Computed values

Q: What does r²SCAN give for BaSbO3 [C2/m, No. 12] (+1.5% uniaxial strain along [001])?
A: The strain-induced change in total energy is 1.667 meV atom⁻¹ and the σ_uniaxial (tensile > 0) is 2.482 GPa.

Task: estimate the r²SCAN result for Cd2PtSn [Cmc2_1, No. 36] (on the lattice of Mg2PtSn).
Answer: mean nearest-neighbor separation 2.732 Å and mean first-shell distance ⟨R⟩ for the Cd site 3.118 Å

Q: What does AM05 give for Na5PO4Te [P4/nmm, No. 129] (remark: doubtful)?
A: The hole conductivity effective mass (directional harmonic mean) is 1.683 mₑ.

Task: estimate the r²SCAN result for Cs4CdZnGe2 [C2/m] (-3% biaxial strain in the (001) plane).
Answer: CBM effective mass 0.53 mₑ

Task: estimate the HSE06 result for Sn3Ge3Se5Te [P4mm, No. 99] (-0.8% biaxial strain in the (001) plane).
Answer: strain perpendicular to the (001) plane 0.158 %

Q: What does GGA-PBEsol give for L12 UIn3?
A: The net magnetization is 0.00 μB/atom.

Q: What does PET-OMat-S (machine-learned potential) give for CrTa2CN2 [I4/mmm, No. 139]?
A: The C44 is 55.88 GPa, the Poisson's ratio (Hill) is 0.344, the longitudinal wave speed c_L in a polycrystal is 5.524 km/s, the polycrystalline shear wave velocity is 2.694 km/s and the Θ_D (elastic) is 411.1 K.

Task: estimate the DD-r2SCANH result for CsRbAs2O5 [P1, No. 1].
Answer: calculated band gap 6.89 eV

Task: estimate the rVV10 result for C16H11IO [P1, No. 1] (at 1 GPa).
Answer: average volume per atom 10.0 A^3/atom

Q: What does r²SCAN give for HfPtS3Te [P3m1]?
A: The CBM effective mass is 0.67 mₑ.

Task: estimate the r²SCAN result for Ir2Co3Rh [Pmm2, No. 25].
Answer: density of states N(E) averaged over approximately E_F ± 0.2 eV 1.127 states/eV per atom, electron spin polarization in an energy window around E_F -27.06 % and maximum atom-resolved spin moment 2.087 μB

Task: estimate the r²SCAN result for Ca4RhSn3 [Pmm2, No. 25].
Answer: average volume per atom 28.8 A^3/atom

Q: What does GGA-PBEsol give for ZnTe (zinc telluride) [P6_422, No. 181] (-1% biaxial strain in the (10-10) plane)?
A: The hole conductivity effective mass (directional harmonic mean) is 0.104 mₑ, the strain-induced change in total energy is 2.122 meV atom⁻¹ and the average in-plane stress (σ_xx + σ_yy)/2 (tensile > 0) is -1.075 GPa.
When unstrained ZnTe (phase not stated) is measured, the hole mass is 0.6 m_e (directional geometric average mass).

Q: What does GGA-PBEsol give for B3 magnesium telluride (-0.5% biaxial strain in the (110) plane)?
A: The static k value is 7.9.
In experiments on unstrained MgTe (β, wurtzite, P63mc), the static permittivity is 6.1.

Task: estimate the GGA-PBEsol result for Sc3Cu2Cd [P4/mmm, No. 123].
Answer: bulk modulus 88 GPa

Q: What does SCAN+rVV10 give for PbMgS2 [I-42d, No. 122]?
A: The average volume per atom is 27.7 A^3/atom.

Q: What does GGA-PBEsol give for MgCd7S4Se4 [P3m1]?
A: The hole conductivity effective mass (directional harmonic mean) is 0.297 mₑ.

Task: estimate the PET-OMat-S (machine-learned potential) result for GdCoPb5 [P4/mmm, No. 123].
Answer: bulk modulus 48 GPa

Task: estimate the PET-OMat-S (machine-learned potential) result for RuZrN2 [C2/m, No. 12].
Answer: average volume per atom 10.7 A^3/atom

Task: estimate the HSE06 result for CoNi5 [Amm2].
Answer: net magnetization 0.98 μB/atom

Q: What does rev-vdW-DF2 give for MoTi3S4Se4 [P3m1, No. 156]?
A: The average volume per atom is 20.1 A^3/atom.

Task: estimate the PBE0@PBE result for Mg2Cd3ZnO6 [P2/m, No. 10] (-1.5% uniaxial strain along [010]).
Answer: calculated band gap 2.25 eV

Q: What does GGA-PBEsol give for CaScPd2As2 [P-3m1, No. 164]?
A: The E_f is -1.02 eV/atom.

Task: estimate the optB86b-vdW result for Ta3WCo8 [R3m, No. 160] (spins ferromagnetic) (remark: doubtful: it includes the strain energy of another functional's geometry).
Answer: E_f -0.19 eV/atom

Q: What does r2SCAN+D3(BJ) give for C5H5BO4 [P2_1/c, No. 14] (+2.4% biaxial strain in the (001) plane, other dimensions held)?
A: The hole conductivity effective mass (directional harmonic mean) is 2.607 mₑ.

Task: estimate the GGA-PBEsol result for Ga5N2PBi2 [R3m, No. 160].
Answer: average volume per atom 19.0 A^3/atom

Q: What does HSE06 give for ScAl2GaN4 [Cmmm, No. 65]?
A: The average volume per atom is 9.4 A^3/atom.

Q: What does RPA@PBEsol give for Heusler FeCo2Ga (remark: doubtful: it includes the strain energy of another functional's geometry)?
A: The E_f is -0.25 eV/atom.
In experiments on it, the formation enthalpy is -103 kJ/mol (give or take 0.027, at 298 K, by direct synthesis calorimetry).

Task: estimate the r²SCAN result for MgHg4S4Te [I-4m2, No. 119].
Answer: average volume per atom 27.1 A^3/atom

Task: estimate the r2SCAN-L result for Ag3In4 [R-3m, No. 166].
Answer: calculated band gap 0.00 eV

Q: What does GGA-PBEsol give for Ta2Co [I4/mcm, No. 140] (+0.8% uniaxial strain along [001])?
A: The calculated band gap is 0.00 eV.
In the lab, unstrained Ta2Co (C16, I4/mcm) shows a band gap of 0 eV (a metal, no gap).

Task: estimate the LDA result for Sc5Ag4Zn [P4/mmm, No. 123] (-4.5% uniaxial strain along [110], other dimensions held).
Answer: density of states N(E) averaged over approximately E_F ± 0.2 eV 0.911 states/eV per atom